Task: estimate the r²SCAN+rVV10 result for Hg2TeF5 in C2, no. 5.
Answer: calculated band gap 0.0 eV

Task: estimate the HSE06 result for GeSi7C8 in P3m1, no. 156.
Answer: calculated band gap 3.2 eV

Q: What does HSE06 give for MnCN2 (manganese carbodiimide) in R-3m, no. 166?
A: The calculated band gap is 3.3 eV.
Measurements on it find a band gap of 3.4 eV (powder, 295 K, N K-edge X-ray emission and absorption).

Q: What does HSE06 give for Ca3SnTe4 in P4/mmm, no. 123?
A: The calculated band gap is 1.0 eV.

Task: estimate the HSE06 result for AgAl3Sb2Te2 in P-4m2.
Answer: calculated band gap 1.6 eV

Q: What does DD-r²SCANH give for Li2O (lithium oxide) in P42/mnm, no. 136?
A: The calculated band gap is 7.2 eV.
Experimentally, Li2O (Fm-3m) has a band gap of 8.0 eV.

Task: estimate the PBEsol result for NiPt2Al6 in P-3m1.
Answer: calculated band gap 0.0 eV

Task: estimate the HSE06 result for LaSiBO5 in P31.
Answer: calculated band gap 7.2 eV

Task: estimate the HSE06 result for Tl2SnSe2 in R-3m, no. 166.
Answer: calculated band gap 0.0 eV

Task: estimate the r²SCAN+U result for LuTiO3 perovskite.
Answer: calculated band gap 1.3 eV

Task: estimate the HSE06 result for Al2SbTe in P-3m1, no. 164.
Answer: calculated band gap 1.1 eV

Task: estimate the r²SCAN+rVV10 result for Ag2Ti2VO6(PO4) in Pna21.
Answer: calculated band gap 2.2 eV